TaCl$_3$ (C2/m) by PET-MAD (a learned potential that was trained on r2SCAN), at its own relaxed structure and not DFT's → ΔE$_f$ -1.4 eV per atom; vs experiment: TaCl3 (phase not stated): formation enthalpy = -1.4 eV/atom (nonstoichiometric phase)
Ni$_2$TiAl (Fm-3m) by HSE06 hybrid DFT → unit-cell edge length a 5.845 angstrom; vs experiment: a = 5.87 Å (Cu2AlMn type (L21))
PrB$_6$ (Pm-3m) by B3LYP → unit-cell edge length a 4.153 angstrom; vs experiment: a = 4.13 Å (cubic, X-ray diffraction)
KTaO3 (Pm-3m) by revTPSS → bulk modulus 200 GPa; vs experiment: bulk modulus = 235 GPa (cubic perovskite, adiabatic)
NbAu$_2$ (P6/mmm) by PET-OMATPES (a learned potential that was trained on r2SCAN), at its own relaxed structure and not DFT's → ΔE$_f$ -0.2 eV per atom
spinel ZnCr$_2$S$_4$ (Fd-3m) by r2SCAN+rVV10 → bulk modulus 100 GPa; vs experiment: bulk modulus = 96 GPa (300 K, synchrotron powder XRD in a diamond anvil cell with helium)
MgB$_4$ (Pnma) by vdW-DF2 → volume per atom 9 Å³/atom; vs experiment: volume = 9.04 Å³/atom (diffraction)
CoCr$_2$O$_4$ spinel by PBE+D3 (remark: D3 may have made this false) → unit-cell edge length a 8.291 angstrom; vs experiment: a = 8.332 Å (powder)
AuSe (C2/m) by AM05 → volume per atom 25 Å³/atom; vs experiment: volume = 23.02 Å³/atom (diffraction)
1T-SnSe$_2$ (P-3m1) by r2SCAN+rVV10 → volume per atom 26 Å³/atom; vs experiment: volume = 25.73 Å³/atom (diffraction)
zinc-blende MnS by rVV10 (remark: in its own antiferromagnetic order) → magnetic moment per atom 0.0 Bohr magnetons per atom
hexagonal InGaO$_3$ (P6$_3$/mmc) by HSE06+D3 → unit-cell edge length a 3.297 angstrom, cell length c 11.964 angstrom; vs experiment: a = 3.31, c = 12.039 Å (database record of J. Inorg. Nucl. Chem. 30)
LiCuVO4 (Imma) by HSEsol → Cu spin moment 0.75 Bohr magnetons; vs experiment: ordered moment = 0.31 μB (orthorhombically distorted inverse spinel, single crystal, for Cu, elastic neutron diffraction)
orthorhombic PdSe$_2$ by HSE06 hybrid DFT → volume per atom 25 Å³/atom; vs experiment: volume = 21.20 Å³/atom (diffraction)
Nd2Zr2O7 (Fd-3m) by BEEF-vdW (remark: 4f levels left out) → calculated E$_g$^dir 3.71 eV
half-Heusler HfPdSn by r2SCANh → volume per atom 21 Å³/atom; vs experiment: volume = 20.83 Å³/atom (diffraction)